Calculated properties

At the AM05 level, Li2 Mo1 O6 Te1 (space group P21/c) shows a volume of 12.3 Å³ per atom. Experimentally, it has a volume of 12.17 Å³/atom (293 K, diffraction).
According to BEEF-vdW, NaNO2 (space group Imm2) has a volume of 14.1 Å³ per atom. In experiments on it, the volume is 13.83 Å³/atom (diffraction).
According to rev-vdW-DF2, B1 CeS has a volume of 22.8 Å³ per atom. Experiment gives CeS (Fm-3m) a volume of 24.11 Å³/atom (diffraction).
According to LDA, Cr3 Ir1 (space group Pm-3n) has a volume of 11.8 Å³ per atom. In the lab, it shows a volume of 12.71 Å³/atom (diffraction).
At the HSE06 level, tetragonal SrC2 (space group I4/mmm) shows a volume of 19.1 Å³ per atom. In the lab, it shows a volume of 19.09 Å³/atom (diffraction).
According to PBE0, Se3 Zr1 (space group P21/m) has a volume of 25.8 Å³ per atom. In experiments on Se3 Zr1 (P21/m), the volume is 23.89 Å³/atom (diffraction).
At the optB86b-vdW level, Ru2TiGe (space group Fm-3m) shows a volume of 13.8 Å³ per atom.
According to LDA, B2 Nd3 Ni13 (space group P6/mmm) has a volume of 12.4 Å³ per atom. In experiments on it, the volume is 13.14 Å³/atom (diffraction).
According to HSE06, In1 K1 O6 Te2 (space group Pnma) has a volume of 16.8 Å³ per atom. When it is measured, the volume is 16.01 Å³/atom (298 K, diffraction).
According to PBE, Al14 Ca12 O33 (space group I-4) has a volume of 14.9 Å³ per atom.
According to revTPSS, As2 In2 Sr1 (space group P63/mmc) has a volume of 28.3 Å³ per atom.
According to HSEsol, D022 TiAl3 (space group I4/mmm) has a volume of 15.4 Å³ per atom.
According to revPBE, Gd2O3 (space group Ia-3) has a volume of 16.3 Å³ per atom. In the lab, it shows a volume of 15.70 Å³/atom (diffraction).
At the PBE level, pyrochlore Sn2Ta2O7 shows a volume of 14.0 Å³ per atom. Measurements on Sn2Ta2O7 (Fd-3m) find a volume of 13.08 Å³/atom (diffraction).
According to HSE06, Rh3 Th7 (space group P63mc) has a volume of 27.3 Å³ per atom. Experimentally, it has a volume of 27.40 Å³/atom (diffraction).
According to HSE06+D3, hcp Cd (space group P63/mmc) has a volume of 20.5 Å³ per atom. Experiment gives it a volume of 21.59 Å³/atom (diffraction).
According to r2SCAN0, Cu1 Nb2 Se12 Tl3 (space group P21/c) has a volume of 27.9 Å³ per atom. As measured, Cu1 Nb2 Se12 Tl3 (P21/c) has a volume of 26.09 Å³/atom (175 K, diffraction).
According to vdW-DF3-opt2, hexagonal La2O3 has a volume of 16.2 Å³ per atom. Experimentally, La2O3 (Ia-3) has a volume of 18.62 Å³/atom (diffraction).
At the RPBE level, Nb1 O4 Sm1 (space group C2/c) shows a volume of 13.8 Å³ per atom.
According to revTPSS, Ga4 Ge1 Pb4 S12 (space group P-421c) has a volume of 23.7 Å³ per atom. Experimentally, Ga4 Ge1 Pb4 S12 (P-421c) has a volume of 23.43 Å³/atom (293 K, diffraction).
At the B3LYP level, montebrasite (LiAl(PO4)(OH)) shows a volume of 9.1 Å³ per atom. As measured, it has a volume of 8.90 Å³/atom (diffraction).
At the BLYP level, B1 Ni3 (space group Pnma) shows a volume of 9.9 Å³ per atom. When B1 Ni3 (Pnma) is measured, the volume is 9.48 Å³/atom (293 K, diffraction).
At the PBE+D3 level, Ge3 Ta5 (space group I4/mcm) shows a volume of 16.3 Å³ per atom.
According to B3LYP, tetragonal gamma-LiAlO2 has a volume of 10.6 Å³ per atom. Experimentally, it has a volume of 10.43 Å³/atom (345 K, diffraction).